Computed values

compound & space group & functional & compression modulus [GPa] & observed \\
\hline
TcRu3 & P63/mmc, #194 & r2SCAN & 338 & - \\
Zr2Co2In & P4/mbm & r2SCAN & 122 & - \\
Ba2BiSbO6 & Fm-3m, #225 & r2SCAN & 134 & - \\
GeSb4S4 & P-3m1, #164 & r2SCAN+rVV10 & 33 & - \\
BaB8 & P4/mmm, #123 & r2SCAN & 147 & - \\
Fe5CoGaGe & P4/mmm, #123 & r2SCAN & 155 & - \\
CsClO4 & P4/nmm & r2SCAN & 17 & CsClO4 (Pnma): bulk modulus 15 GPa \\
Zr3Sb2O10 & P-1, #2 & r2SCAN & 107 & - \\
CoSb2S2O4F12 & P-1, #2 & r2SCAN+U+rVV10 & 18 & - \\
CoNiSi & Pnma & r2SCAN & 210 & - \\
B5C2 & P21/c, #14 & r2SCAN & 265 & - \\
NbO2 (niobium(IV) oxide) & I4/mmm, #139 & PBEsol & 71 & NbO2 (phase not stated): bulk modulus 236 GPa (298 K, adiabatic) \\
Nb33B6N14 & P321, #150 & PBEsol & 269 & - \\
Ga2AlSbSe3 & Cm, #8 & r2SCAN+rVV10 & 49 & - \\
Mn8AsSe7 & P-6m2 & PBEsol & 50 & - \\
Zr2Co12P7 & P-6 & r2SCAN & 232 & - \\
Mn3Al5 & I-42d & r2SCAN & 97 & - \\
Co8B & Fm-3m, #225 & r2SCAN & 219 & - \\
CsMgF3 & Pm-3m & r2SCAN & 73 & - \\
CaMgMnN2 & P-3m1, #164 & r2SCAN & 113 & - \\
Sc3HfIrPt3BiSb3 & R3m, #160 & PBEsol & 129 & - \\
Zr2Co2NiCuIn2 & P-4m2 & r2SCAN & 140 & - \\
rock-salt vanadium(IV) carbide & Fm-3m, #225 & r2SCAN & 323 & - \\
B20 cobalt monosilicide & P213, #198 & r2SCAN & 247 & bulk modulus 207 GPa \\
Ca2Mg3CdNiS7 & Pc, #7 & r2SCAN & 54 & - \\
MgCd2FeSn2O8 & C2, #5 & r2SCAN+U & 146 & - \\
HfO2 (hafnium(IV) oxide) & Pca21, #29 & r2SCAN & 222 & HfO2 (PbCl2 type, Pnma): bulk modulus 340 GPa \\
AlV8N9 & R-3m, #166 & r2SCAN & 346 & - \\
orthorhombic strontium metaplumbate & Pnma, #62 & r2SCAN+rVV10 & 129 & - \\
Fe3Ni8 & C2/m, #12 & r2SCAN & 208 & - \\
Cu2CrO5 & C2/c, #15 & r2SCAN & 102 & - \\
YMnO4 & I41/amd, #141 & r2SCAN & 136 & - \\